Calculations on a freestanding sheet of InGaSSe (+2% uniaxial strain along a shortest lattice vector) with PBEsol+D3(BJ) yield a me* of 0.20 m_0. With r2SCAN meta-GGA, we obtain for orthorhombic Sc3Co2Ge3 (No. 63) (+1% biaxial strain in the (001) plane) a lattice parameter along the a axis of 4.050 angstrom, a lattice parameter b of 9.949 angstrom, a cell length c of 13.12 angstrom, a mass density of 5.915 g/cm3, a ⟨dNN⟩ of 2.515 angstrom and a shortest Ge nearest-neighbour distance of 2.316 angstrom. Experiment gives Sc3Co2Ge3 (Cmcm) a = 4.078, b = 9.93, c = 13.243 Å (diffraction, on the paper's own axes). Calculations on tetragonal SrAl2ZrO6 (No. 123) with MACE-MPA-0 (machine-learned potential) yield a bulk modulus B of 182 GPa. With rigid-ion Morse (force field), we obtain for BaSrO2 (R-3m) (+1.5% shear strain between [0001] and [11-20]) an elastic strain energy of 0.674 meV/atom and a shear stress component of 0.766 GPa. Calculations on monoclinic Hf5Zr2N7 (No. 12) (+1% biaxial strain in the (010) plane) with PET-OMAD-S (machine-learned potential) yield an elastic strain energy of 3.313 meV/atom and an avg. in-plane stress (+ = tension) of 4.583 GPa. Calculations on LiInSe2 (P-4m2) with optB88-vdW yield a hole effective mass mh* harmonically averaged over directions of 0.388 m_0, a polycrystalline shear modulus in the Voigt-Reuss-Hill approximation of 14.67 GPa, an isotropic Young's modulus in the Voigt–Reuss–Hill (VRH) scheme of 38.61 GPa, an elastic modulus C11 of 67.59 GPa and an elastic modulus C12 of 16.04 GPa. With rev-vdW-DF2, we obtain for α-SnO a polycrystalline shear modulus in the Voigt-Reuss-Hill approximation of 24.37 GPa, an isotropic Young's modulus in the Voigt–Reuss–Hill (VRH) scheme of 60.57 GPa, an elastic modulus C11 of 93.45 GPa, an elastic modulus C12 of 83.63 GPa and an elastic modulus C13 of 14.20 GPa. Calculations on monoclinic Cd4HfSnO8 (No. 10) (+0.5% biaxial strain in the (010) plane) with DFT (PBE) yield a hole effective mass mh* harmonically averaged over directions of 1.797 m_0, an elastic strain energy of 0.417 meV/atom and an avg. in-plane stress (+ = tension) of 1.212 GPa. Calculations on hexagonal AlBN2 (No. 187) (at 2 GPa) with MS2 yield a me* of 0.64 m_0. With PBE+D3, we obtain for Hg (P6/mmm) (remark: doubtful) a DOS near EF (about ±0.2 eV) of 0.155 states/eV per atom. Calculations on trigonal YScInN3 (No. 156) (-3% uniaxial strain along [0001]) with HSE06 hybrid DFT yield a calculated minimum direct band gap of 3.196 eV. Calculations on trigonal Cu4InGa3O8 (No. 164) (+3% biaxial strain in the (0001) plane) with SevenNet-l3i5 (machine-learned potential) yield an elastic strain energy of 14.31 meV/atom and an avg. in-plane stress (+ = tension) of 6.046 GPa. Calculations on trigonal Pt3In5Al (No. 156) (-0.5% uniaxial strain along [0001]) with MACE-MPA-0 (machine-learned potential) yield a volume per atom of 22 Å³ per atom. With r²SCAN+rVV10, we obtain for graphite (C) (No. 194) (+2.25% shear strain between [1-100] and [11-20]) (remark: without LO-TO splitting) a highest Γ-point phonon frequency of 1617 cm⁻¹. Experiment gives unstrained C (graphite, P63/mmc) a highest zone-centre phonon of 1588 cm⁻¹ (E1u infrared-active mode, infrared spectroscopy). With rVV10, we obtain for A15 V3Si (No. 223) a volume per atom of 13 Å³ per atom. Experimentally, it has a volume of 13.30 Å³/atom (diffraction). Calculations on monoclinic GaTaCl8 (No. 3) with PBEsol0 yield a calculated bandgap energy of 4.7 eV. With LAK, we obtain for tetragonal HfTaN2 (No. 123) a DOS near EF (about ±0.2 eV) of 0.365 states/eV per atom and a Fermi velocity averaged over the Fermi surface of 9.970 10⁵ m/s. With PET-OMat-S (machine-learned potential), we obtain for rhombohedral ordered Ge0.2Si0.8 (No. 166) (-1.5% biaxial strain in the (0001) plane) a volume per atom of 20 Å³ per atom. Calculations on tetragonal ordered Zr0.5Ti0.5O2 (No. 119) (-0.5% uniaxial strain along [110]) with SevenNet-l3i5 (machine-learned potential) (remark: without LO-TO splitting) yield a highest Γ-point phonon frequency of 641 cm⁻¹. Measurements on unstrained Zr0.5Ti0.5O2 (alloy, Pbcn) find a highest zone-centre phonon of 799 cm⁻¹ (Raman spectroscopy). Calculations on In2Ga3AlP6 (Cm) (-1.5% uniaxial strain along [010]) with SCAN yield a calculated bandgap energy of 1.6 eV. With r2SCAN meta-GGA, we obtain for orthorhombic GeVFeO4 (No. 19) a largest single-site spin moment (m_max) of 3.630 Bohr magnetons. With HSE06 hybrid DFT, we obtain for rhombohedral BiMn2ScO6 (No. 146) (-1.6% biaxial strain in the (0001) plane) a calculated bandgap energy of 0.8 eV. With PBE+D3(BJ), we obtain for monoclinic W3ReS2Se6 (No. 6) a DOS near EF (about ±0.4 eV) of 0.224 states/eV per atom. Calculations on cubic VZn3 (No. 221) with DFT (PBE) (remark: without LO-TO splitting) yield a highest Γ-point phonon frequency of 260 cm⁻¹.